DFT results

Task: estimate the DFT-PBEsol result for a neutral Te vacancy in BaPd2CTe (Pmm2) (30-atom cell).
Answer: mean outward shift of the defect site's first shell of neighbours -0.028 Å and largest shift of a host atom 0.314 Å

Q: What does PET-OMAD-S (machine-learned potential) give for MgCdZn8Se10 (Pm)?
A: The transverse speed of sound in a polycrystal is 2.165 km/s and the elastic Debye temperature is 252.8 K.

Task: estimate the HSE03 result for a neutral Si vacancy (site 4 of 4) in triclinic SiGe (#1) (32-atom host supercell).
Answer: net spin moment of the cell 0.000 μB and largest spin moment on one atom 0.000 μB

Q: What does HSE03 give for a B substitutional (site 1 of 2) in graphite (carbon) (#194) (doped at 1 in 48, biaxially strained by +3% in the (0001) plane) (remark: doubtful: differences from other cells or methods may come from unequal k-meshes, smearings or other settings)?
A: The net spin moment of the cell is 0.000 μB and the largest spin moment on one atom is 0.027 μB.

Task: estimate the SevenNet-l3i5 (machine-learned potential) result for orthorhombic AgCuNiSn (#31) (remark: without LO-TO splitting).
Answer: top optical phonon 209 cm⁻¹

Q: What does rev-vdW-DF2 give for a P-on-Te substitution in 2H-tungsten ditelluride (with 6.25% phosphorus)?
A: The lattice constant a is 3.526 Å, the lattice constant c is 13.90 Å, the mean distance from the doped site to its 3 nearest neighbours is 2.412 Å and the change in volume per atom is -2.109 %.

Q: What does DFT-PBEsol give for HfZrGe4Si2O16 (C2/m)?
A: The mean electron mass is 0.41 electron masses.

Task: estimate the rSCAN result for monoclinic Mo3GeSi5 (#8) (remark: doubtful: it includes the strain energy of another functional's geometry).
Answer: energy of formation -0.39 eV per atom

Q: What does SevenNet-0 (machine-learned potential) give for Ga substituting for Si (site 1 of 5) in GeSi9 (Cm) (1 in 27)?
A: The substitution energy is 0.08 eV.

Q: What does DFT (LDA) give for monoclinic Bi4Se3 (#12)?
A: The calculated band gap is 0.00 eV.

Q: What does DFT-PBE give for AlN (I4/mmm) (under -2% of biaxial strain in the (001) plane)?
A: The lattice constant a is 2.820 Å and the lattice constant c is 4.153 Å.

Q: What does DFT (r2SCAN) give for a neutral P vacancy (next to 2 Al and 2 Ga) in tetragonal AlGa2P3 (#119) (30-atom host supercell) (remark: doubtful)?
A: The net spin moment of the cell is 1 μB.

Task: estimate the DFT-PBEsol result for a neutral Au vacancy in tetragonal SrAu2O4 (#88) (28-atom host supercell, chemical potentials taken from the elemental phases).
Answer: defect formation energy 4.48 eV

Q: What does DFT (LDA) give for a (110)-oriented surface of orthorhombic SnGeSe2 (#36) (4.2 Å thin film)?
A: The electron affinity is 4.30 eV.

Task: estimate the vdW-DF-cx result for m-hafnium oxide.
Answer: calculated smallest direct gap 4.122 eV
As measured, it has a smallest direct gap of 5.61 eV (monoclinic, powder, 300 K, diffuse reflectance).

Task: estimate the DFT (r2SCAN) result for a (11-20)-oriented surface of hexagonal KHgAs (#194) (6.8 Å thin film).
Answer: electron affinity 3.58 eV

Task: estimate the DFT-PBEsol result for a (10-10)-oriented surface of hexagonal close-packed palladium (9.4 Å thin film).
Answer: mean distance to the nearest neighbour 2.657 Å, distance between the film's outermost nuclei 6.953 Å and shortest distance between two atoms 2.657 Å

Q: What does DFT (r2SCAN) give for a (111)-oriented surface of cuprite cuprous oxide (7.3 Å thin film)?
A: The electron affinity is 4.06 eV.
Measurements on Cu2O (Pn-3m) find an electron affinity of 3.1 eV (approximate value).

Task: estimate the DFT (LDA) result for a Hg-on-Sc substitution in trigonal Ge2Sc2Te5 (#164) (1 in every 8 substituted) (remark: doubtful: it includes the strain energy of another functional's geometry).
Answer: substitution energy 3.14 eV

Q: What does DFT-PBE give for monoclinic GeSn4SiN8 (#6)?
A: The mean electron mass is 0.16 electron masses.

Task: estimate the DFT (r2SCAN) result for trigonal Pb3C2Ge (#156).
Answer: density of states within about 0.2 eV of the Fermi level 0.245 states/eV per atom

Q: What does DFT-PBE give for a (111) film of LiZn (about 11 Å thick)?
A: The lattice constant a is 4.359 Å, the mean distance to the nearest neighbour is 2.617 Å and the height between the outermost atoms is 9.825 Å.

Task: estimate the DFT-PBEsol result for Ag4Mg2Ge2Te5S3 (P1).
Answer: density 5.184 g/cm³, mean distance to the nearest neighbour 2.453 Å, lattice constant a 7.166 Å, lattice constant b 7.196 Å, lattice constant c 8.774 Å and mean distance from S to its 4 nearest neighbours 2.509 Å

Task: estimate the revPBE result for tetragonal YSc4N5 (#139).
Answer: density of states within about 0.4 eV of the Fermi level 0.038 states/eV per atom